Computed values

AlAs, at 4 GPa | HSE06@PBE | calculated energy gap 2.07 eV; vs measured: AlAs (F-43m) at ambient pressure: band gap 2.17 eV (300 K, indirect)
Hf2SnSiO8 (I-4m2), +1% biaxial strain in the (001) plane | r2SCAN | ΔE vs. the undeformed cell 2.466 meV per atom | mean in-plane stress (negative in compression) 3.633 GPa
monoclinic BiCo2CuO4 (C2/m), at 20 GPa | PBEsol | calculated energy gap 0.00 eV
hexagonal ordered Ba0.5Ca0.5ZnGe (P-6m2) | MACE-MPA-0 (machine-learned potential) | lowest zone-center optical phonon frequency (negative if imaginary) 63.48 cm-1
antiperovskite CSc3Sn | PET-OMat-S (machine-learned potential) (remark: without LO-TO splitting) | highest optical phonon frequency at Γ 495 cm-1
cubic BaO3Ti, uniaxial strain ∥ [001]: +4.5% | PBE+U (remark: doubtful) | hole effective mass (harmonic mean over directions) 1.248 m_0
monoclinic ordered W0.5Mo0.5O3 (P21/m) | rev-vdW-DF2 | hole effective mass (harmonic mean over directions) 1.727 m_0
dolomite-type B2CaO6Sn | PBE | unit-cell parameter a 4.919 Å | c-axis lattice parameter 16.35 Å | D_calc 4.019 g/cm3 | mean NN distance 1.559 Å | shortest bond length from Sn to its first coordination sphere 2.091 Å | longest Sn bond length in the first coordination shell 2.091 Å; vs measured: a = 4.853 Å (nordenskiöldine), density 4.2 g/cm³ (nordenskiöldine)
spinel Cr2S4Zn | MACE-MPA-0 (machine-learned potential) | mean atomic volume 18.2 A^3/atom; vs measured: volume 17.78 Å³/atom (diffraction)
rhombohedral ordered Ge1.5Si1.5N4 (R3) | PET-OMAD-S (machine-learned potential) | mean atomic volume 10.4 A^3/atom
orthorhombic ordered HfSn0.5Ge0.5O4 (Cmmm) | LDA | electron effective mass m* 0.34 m_0
tetragonal AlO8Sn2V (I-4) | PBE | D_calc 5.760 g/cm3 | mean NN distance 1.845 Å | unit-cell parameter a 4.887 Å | c-axis lattice parameter 10.70 Å | average Sn-site bond length (8 nearest neighbors) 2.225 Å